DFT results

compound & symmetry & case & theory & remark & result & experimental value \\
\hline
SrSi2 & P4132 & neutral B interstitial, 24-atom cell, Sr-rich & LDA & doubtful: it includes the strain energy of another functional's geometry & defect formation energy 1.9 eV & - \\
trigonal AlGa₇N₈ & P3m1 & - & PBE+D3(BJ) & doubtful: it includes the strain energy of another functional's geometry & energy of formation -0.8 eV/atom & - \\
monoclinic AgCuSnSe₃ & Cm & (010)-oriented surface, 4.1 Å thin film & PBEsol & - & surface energy 0.3 J/m2 & - \\
cubic Na₂S & - & (111)-oriented surface, 15.1 Å thin film & HSE03 & - & calculated band gap 3.1 eV & - \\
tetragonal SrPd₂BiP & I4mm & (110)-oriented surface, 4.4 Å thin film & PBEsol & - & work function 3.7 eV & - \\
rhombohedral RhPt & R-3m & (10-10)-oriented surface, 3.9 Å thin film & PBEsol & - & density of states within about 0.2 eV of the Fermi level 1.921 states/eV per atom & - \\
Al2InGaO6 & R3 & - & PBE & - & energy of mixing from In3GaO6 and Al3GaO6 in the R3 structure 35.46 meV/atom & - \\
BiSb3Se3Te3 & Pm & sheet, 2 layers & LAK & doubtful & electron affinity 3.9 eV & - \\
B2 NiMn & - & (110)-oriented surface, 6.1 Å thin film & PBEsol & - & mean distance to the nearest neighbour 2.432 Å; distance between the film's outermost nuclei 4.139 Å; shortest distance between two atoms 2.375 Å & - \\
BaSiN2 & Cmce & (001) surface, 3.8 Å film & PBEsol & - & mean distance to the nearest neighbour 1.879 Å; distance between the film's outermost nuclei 2.563 Å; shortest distance between two atoms 1.650 Å & - \\
tetragonal Sr₂HfTiO₆ & I4/m & - & MACE-MPA-0 (machine-learned potential) & - & lowest optical phonon at the zone centre (negative if imaginary) -39.76 cm⁻¹ & - \\
monoclinic HfZrGe₂O₈ & C2 & Fᵢ (q = 0) center, supercell of 24 atoms & r2SCAN & - & largest shift of a host atom 0.562 Å & - \\
tetragonal RbGaF₄ & I-4m2 & (100)-oriented surface, 14.8 Å thin film & HSE06@PBE & - & ionization energy 10.3 eV & - \\
PtNiAl2 & I4/mmm & (100) surface, 8.3 Å film & r2SCAN & - & mean distance to the nearest neighbour 2.486 Å; distance between the film's outermost nuclei 6.357 Å; shortest distance between two atoms 2.397 Å & - \\
4H-SiC & - & (10-10)-oriented surface, film thickness: 8.0 Å, termination: H & HSE06 & - & calculated band gap 3.8 eV & bulk SiC (4H, P63mc): band gap 3.3 eV (approximate) \\
cubic Na₄Br₃Cl & Pm-3m & - & PBEsol+D3(BJ) & - & shear modulus (Hill average) 15.18 GPa; Young's modulus (Hill average) 38.29 GPa; energy of mixing from NaCl and NaBr in the Fm-3m structure 9.047 meV/atom; Poisson's ratio (Hill average) 0.261; longitudinal speed of sound in a polycrystal 3.825 km/s; transverse speed of sound in a polycrystal 2.175 km/s & - \\
CsCl-type IrGa & - & - & r2SCAN & - & lattice constant a 3.030 Å & a = 3.004 Å (CsCl type) \\
RbGdSe2 & R-3m & (11-20) surface, 8.4 Å film & PBEsol & - & largest spin moment on one atom 6.791 μB & - \\
α-SnSe & Pnma & - & revTPSS & - & calculated smallest direct gap 0.732 eV & smallest direct gap 1.05 eV (orthorhombic layered Pmcn, 300 K, polarised white-light reflection/transmission) \\
hexagonal TaP & P-6m2 & Te_P center, 5.56% Te doping, -1.2% biaxial strain in the (0001) plane & PBE & - & lattice constant a 3.281 Å; lattice constant c 3.404 Å; mean distance from the doped site to its 6 nearest neighbours 2.663 Å; change in volume per atom 1.019 % & - \\
monoclinic Sc₂InAlN₄ & P2/m & - & PBE & - & calculated widest gap near the Fermi level 1.477 eV; calculated gap between filled and empty levels 1.477 eV & - \\
Pu2C3-type La₂C₃ & - & v_C (q = 0) center, supercell of 40 atoms & PBE & - & largest shift of a host atom 0.362 Å & - \\
Na2Li2SeS3 & P3m1 & - & SCAN & doubtful: it includes the strain energy of another functional's geometry & energy of mixing from NaLiS2 and NaLiSe2 in the P3m1 structure -3.892 meV/atom & - \\
orthorhombic NbMo₅ & Cmmm & (010)-oriented surface, 8.9 Å thin film & PBE & - & density of states within about 0.2 eV of the Fermi level 0.869 states/eV per atom & - \\